Calculated properties

| compound | symmetry | case | functional | remark | result | observed |
|---|---|---|---|---|---|---|
| BrCl<sub>3</sub>CsOV | P1 | +2% (100) biaxial strain, out-of-plane dimension fixed | DFT-LDA | - | calculated smallest direct gap 0.836 eV | - |
| Ba<sub>3</sub>Lu<sub>4</sub>O<sub>9</sub> | R3 | under uniaxial strain of +1.5% in the [1-100] direction, other dimensions fixed | HSE | - | calculated band gap 4.9 eV | unstrained Ba3Lu4O9 (R3): band gap = 5.64 eV (powder, diffuse reflectance) |
| Cs3FCl2 | P-3m1 | - | GGA-PBEsol | - | formation energy -2.2 eV/atom | - |
| MoCr7 | I4/mmm | -1% biaxial strain in the (001) plane | GGA-PBEsol | - | lowest optical phonon at the zone centre (negative if imaginary) 180.4 cm⁻¹ | - |
| ordered AlP<sub>0.5</sub>As<sub>0.25</sub>Sb<sub>0.25</sub> | R3m | - | r2SCAN+D4 | - | volume 23 Å³/atom | - |
| ordered Zn<sub>0.5</sub>Cd<sub>0.5</sub>S<sub>0.5</sub>Se<sub>0.5</sub> | Pmm2 | - | GGA-PBEsol | - | formation energy -0.6 eV/atom | - |
| Al<sub>3</sub>RhS<sub>6</sub> | R-3 | +1.6% axial strain in the [0001] direction | r2SCAN+SOC | - | calculated band gap 1.3 eV | - |
| ordered AgAlSe<sub>1.5</sub>Te<sub>0.5</sub> | C2 | - | DFT-LDA | doubtful: it includes the strain energy of another functional's geometry | formation energy -0.5 eV/atom | - |
| chalcopyrite BCuS<sub>2</sub> | - | -0.5% axial strain in the [110] direction | vdW-DF | - | energy relative to the unstrained cell 0.167 meV/atom; uniaxial stress, positive in tension -0.714 GPa | - |
| PdIn2 | I4/mcm | -0.8% biaxial strain in the (100) plane | HSE | - | lowest optical phonon at the zone centre (negative if imaginary) 75.39 cm⁻¹ | - |
| Ge<sub>3</sub>Y | Cmcm | +2.4% biaxial strain parallel to (010) | HISS | - | calculated band gap 0.0 eV | - |
| ordered Hg<sub>0.75</sub>Zn<sub>0.25</sub>Se | I-42m | - | Stillinger-Weber (force field) | - | bulk modulus 55 GPa | - |
| Ag<sub>2</sub>CaTe<sub>2</sub> | P-3m1 | - | r²SCAN | - | bulk modulus 47 GPa | - |
| AgCu<sub>3</sub>Pt<sub>2</sub> | P4/mmm | - | DFT-LDA | - | density of states within about 0.2 eV of the Fermi level 0.492 states/eV per atom | - |
| MgPt<sub>2</sub>Ti | P4/mmm | - | SCAN+rVV10 | - | net magnetic moment 0.1 μB/atom | - |
| bromine pentafluoride | Cmc2<sub>1</sub> | - | HSE06+D3(BJ) | - | calculated band gap 5.8 eV | - |
| HfS<sub>6</sub>Se<sub>4</sub>Sn<sub>4</sub> | P3m1 | - | rev-vdW-DF2 | doubtful: the gap is so narrow that the bands may be inverted | mean electron effective mass 0.42 m_e | - |
| ordered Ga<sub>0.875</sub>Al<sub>0.125</sub>As<sub>0.875</sub>Sb<sub>0.125</sub> | R3m | - | r2SCANh+SOC | - | calculated band gap 0.4 eV | - |
| F<sub>2</sub>O<sub>6</sub>P<sub>2</sub>Ti | P-3 | - | rVV10 | doubtful | mean electron effective mass 2.42 m_e | - |
| Ga3PAs2 | Imm2 | on the lattice of In3PAs2 | HISS | - | calculated band gap 0.2 eV | - |
| HfPdPtAu | F222 | - | HSE | - | density of states within about 0.4 eV of the Fermi level 0.241 states/eV per atom; highest zone-centre vibration of the computed cell 182.0 cm⁻¹ | - |
| NaSbTe<sub>2</sub>Zr<sub>2</sub> | R-3m | - | HSE | without LO-TO splitting | highest zone-center phonon frequency 219 cm-1 | - |
| ordered Sc<sub>0.25</sub>In<sub>0.25</sub>Al<sub>0.5</sub>N | P-4m2 | - | DFT-LDA | - | calculated band gap 2.0 eV | - |
| CaLi2InS4 | I-42m | on the lattice of CaAg2InS4 | HSE | - | calculated band gap 0.0 eV | - |